Simulation summary

We ran DFT-PBE on Cs₆HgBi₂ (Fm3̄m, No. 225) and found that its max. atomic moment is 0.26 μ_B, its magnetization is 0.03 T, its spin polarization ratio at the Fermi energy (absolute value) is 32 % and its energy gain of the FM state over the most stable alternative spin configuration is 13 meV per magnetic atom.
When Hg3(AsO4)I (P21) is calculated with HSE06+D3, the formation energy is -0.70 eV/atom.
When Cs₂CrP₂ (Cmcm, No. 63) is calculated with r2SCAN+rVV10, the mass per unit volume is 3.99 g cm⁻³, the signed distance to the hull of all other phases (positive above) is 217 meV atom⁻¹, the cohesive energy (E_coh) is 2.80 eV/atom and the density of states at the Fermi level is 0.50 per eV per atom.
We ran r2SCAN+rVV10 on HgBe4S5 (I-4) and found that its magnetic moment is 0.00 μB/atom.
We ran DFT-r2SCAN on YIrB (I4₁md, No. 109) and found that its magnetic moment is 0.00 μB/atom.
We ran r2SCAN+rVV10 on CsLu₃O₅ (P6̄m2, No. 187) and found that its formation energy is -3.40 eV/atom.
We ran DFT-PBE on ScRuZn₆ (Fm3̄m, No. 225) and found that its V/N is 15.1 A^3/atom.
When Ba(OH)2·H2O (Pm) is calculated with DFT-PBEsol, the mass per unit volume is 3.86 g cm⁻³. In experiments on Ba(OH)2(H2O) (phase not stated), the density is 3.743 g/cm³ (powder, relative density).
We ran r2SCAN+rVV10 on Cu₂SnBr₆ (C2/m, No. 12) and found that its mass per unit volume is 4.77 g cm⁻³ and its cohesive energy (E_coh) is 2.81 eV/atom.
We ran DFT-HSE06 on SeOBrCl3 (P1) and found that its calculated bandgap energy is 3.26 eV.
When KTaI₃Cl₃ (R3m, No. 160) is calculated with r2SCAN+rVV10, the V/N is 38.9 A^3/atom.
We ran DFT-PBE on NaInS2 (I41/amd) and found that its V/N is 21.7 A^3/atom. Experiment gives NaInS2 (R-3m) a volume of 20.76 Å³/atom (diffraction).
When Ca₂LaBr₆ (P2₁/m, No. 11) is calculated with r2SCAN+rVV10, the formation energy is -2.20 eV/atom.
We ran HSE06 with spin-orbit coupling on NaSrAs (P6̄2m, No. 189) and found that its calculated bandgap energy is 1.60 eV.
We ran DFT-PBEsol on KCuMnF6 (C2/c) and found that its magnetic moment is 0.33 μB/atom.
We ran r2SCAN+U on Na₂CaCrO₄ (Pmn2₁, No. 31) (remark: the magnetic order is undecided) and found that its magnetic moment is 0.25 μB/atom.
When Sr2GeO4 (P21/c) is calculated with DFT-r2SCAN, the calculated bandgap energy is 4.50 eV.
When Mg10Ge2Sb2Te3 (C2) is calculated with DFT-PBE, the magnetic moment is 0.00 μB/atom.
When cubic perovskite cesium strontium chloride is calculated with DFT-HSE06, the calculated bandgap energy is 6.41 eV.
We ran DFT-r2SCAN on Rb₂C₂O₄(CO₃) (P2₁, No. 4) and found that its calculated bandgap energy is 3.31 eV.
When MgCu₂Be₃ (R3m, No. 160) is calculated with DFT-r2SCAN, the formation energy is -0.09 eV/atom.
We ran DFT-HSE06 on CdAlSbTe (R3m) and found that its calculated smallest valence-to-conduction band separation at the same k-point is 1.78 eV.
We ran r2SCAN+rVV10 on RbMnBe3As3 (P4mm) and found that its V/N is 18.8 A^3/atom.
We ran DFT-r2SCAN on GdBi₂ (P4/nmm, No. 129) and found that its magnetic moment is 0.00 μB/atom.
We ran DFT-PBE on TlBr (R-3) and found that its V/N is 45.7 A^3/atom. As measured, TlBr (Pm-3m) has a volume of 31.52 Å³/atom (diffraction).
When LaScS₃ (Pnma, No. 62) is calculated with r2SCAN+rVV10, the formation energy is -2.42 eV/atom.
When ordered Ge₀.₅Si₀.₅O₂ (I4̄, No. 82) is calculated with DFT-PBE, the V/N is 15.9 A^3/atom.
We ran DFT-r2SCAN on RbMn₂CuAs₂ (P4/nmm, No. 129) and found that its max. atomic moment is 4.01 μ_B, its magnetization is 0.00 T and its energy gain of the FM state over the most stable alternative spin configuration is -366 meV per magnetic atom.
We ran r2SCAN+U on Li₄FeAuCl₈ (Cmmm, No. 65) and found that its formation energy is -1.48 eV/atom.
When Zr₂TcCo (Fm3̄m, No. 225) is calculated with DFT-r2SCAN, the V/N is 17.1 A^3/atom.
We ran DFT-HSE06 on Sb₂SeS₂ (Pnma, No. 62) and found that its calculated bandgap energy is 1.78 eV. In the lab, Sb2SeS2 (alloy, Pnma) shows a band gap of 1.42 eV (film, optical transmission).
When MgCoIO₆ (P312, No. 149) (compare: mixture) is calculated with RPBE against the same mixture, the RPBE energy relative to the mixture of competing phases is 51 meV atom⁻¹.